CsCrV2O7 (P2/c) by r²SCAN+U → formation energy -2.39 eV per atom
CaRhAs2 (Cmcm) by r²SCAN → bulk modulus 91 GPa
BaCu3S3 (Cmcm) by HSE → density 5.09 g/cm³, energy above competing phases 59 meV/atom
ZnTi5N6 (C2/m) by r²SCAN+rVV10 (remark: 96% if the elements aren't told apart) → share of the equilibrium shape on its main form of face 64 %
Ca2PuRu2 (C2/c) by r²SCAN → magnetic moment 0.77 μB per atom
BaSrZnWO6 (F-43m) by r²SCAN+rVV10 → magnetic moment 0.00 μB per atom
N-niobium(V) oxide by r²SCAN → volume 14.1 Å³ per atom; vs lab value: Nb2O5 (C2/c): volume 11.91 Å³/atom (diffraction)
ThC2 (I4/mmm) by r²SCAN+rVV10 → magnetic moment 0.00 μB per atom
KBa7Sr8O16 (C2/m) by r²SCAN0 → density 5.41 g/cm³, energy above competing phases 70 meV/atom
Ruddlesden-Popper strontium orthotitanate (I4/mmm) by G0W0 with the Bethe-Salpeter equation (from r²SCAN) → energy of the lowest direct exciton by G0W0 and the Bethe-Salpeter equation 3.87 eV, calculated binding energy of the exciton that the optical gap counts 0.43 eV
lanthanum hafnate pyrochlore by r²SCAN+rVV10 → bulk modulus 179 GPa
double perovskite Sr2ZnMoO6 (I4/m) by r²SCAN → density 5.79 g/cm³, energy above competing phases 2 meV/atom, cohesive energy 5.35 eV/atom
ZnInSbTe (R3m) by r²SCAN → electronic permittivity by r2SCAN 10.78
HgCd4Te5 (I-4) by HSE → calculated least direct gap 1.24 eV; vs lab value: HgCd4Te5 (alloy, F-43m): band gap 1.05 eV (300 K, optical transmission)
TiGe2O6 (C2/c) by HSE → calculated least direct gap 5.27 eV, calculated band gap with spin-orbit coupling 5.21 eV, density 4.14 g/cm³, energy above competing phases 26 meV/atom
NaAgSb2 (P21/m) by r²SCAN+rVV10 → calculated band gap 0.00 eV
layered perovskite cesium antimony bromide by r²SCAN → density 4.18 g/cm³, energy above competing phases -32 meV/atom, cohesive energy 2.72 eV/atom
Ni3P2 (C2/m) by RPBE → adsorption energy of C by RPBE 3.177 eV, adsorption energy of CH3 by RPBE 0.71 eV, adsorption energy of C less that of CH3 by RPBE 2.47 eV
Ti4C3 (C2/m) by r²SCAN → volume 11.6 Å³ per atom
Sr16Ge7VO32 (P1) by r²SCANh → formation energy -2.79 eV per atom
HfTi2 (P6/mmm), (10-11) facet, slab: large by BEEF-vdW, on RPBE's structures → adsorption energy of O by BEEF-vdW -3.398 eV
Ni5Cu7 (Cmmm), (010) facet by r²SCAN → surface energy 2.02 J/m²
GdCuZn2 (Cmcm) by r²SCAN+rVV10 → largest atomic moment 7.11 μB, magnetisation 1.27 T, size of the spin polarisation at Fermi level 18 %, lead of parallel spins over the best other order 21 meV per magnetic atom
GaTeCl (Pnnm) by r²SCAN+rVV10 → volume 28.7 Å³ per atom; vs lab value: volume 28.80 Å³/atom (diffraction)
La4Ga6O15 (Ima2) by DD-r²SCANH with spin-orbit coupling → calculated band gap 5.90 eV
BaRh2Zn3 (Cmcm) by r²SCAN+rVV10 → calculated band gap 0.00 eV
Sr4Hf3O10 (I4/mmm) by r²SCAN+rVV10 → volume 14.4 Å³ per atom
magnesium germanium arsenide (I-42d), (110) facet by r²SCAN (remark: on (110), next to As and Mg) → barrier to splitting gaseous H2 in r2SCAN 0.784 eV, barrier to splitting adsorbed H2 in r2SCAN 0.90 eV, transition-state energy for splitting H2 in r2SCAN 0.78 eV, energy of H2's fragments side by side in r2SCAN 0.74 eV
SrCaAl2Si2N6 (P1), (010) facet by r²SCAN → surface energy 1.47 J/m²
CuBe2InS4 (I-42m) by HISS → calculated band gap by HISS 3.44 eV, calculated excess of the least direct gap over the band gap by HISS 0.00 eV
Sc7As2Te2 (Imm2), (010) facet by r²SCAN → adsorption energy of whole H2O in r2SCAN -1.22 eV
Ca2Pd2Al (C2/c) by r²SCAN → density 4.91 g/cm³, energy above competing phases -43 meV/atom, cohesive energy 3.98 eV/atom, states at Fermi level 0.29 per eV per atom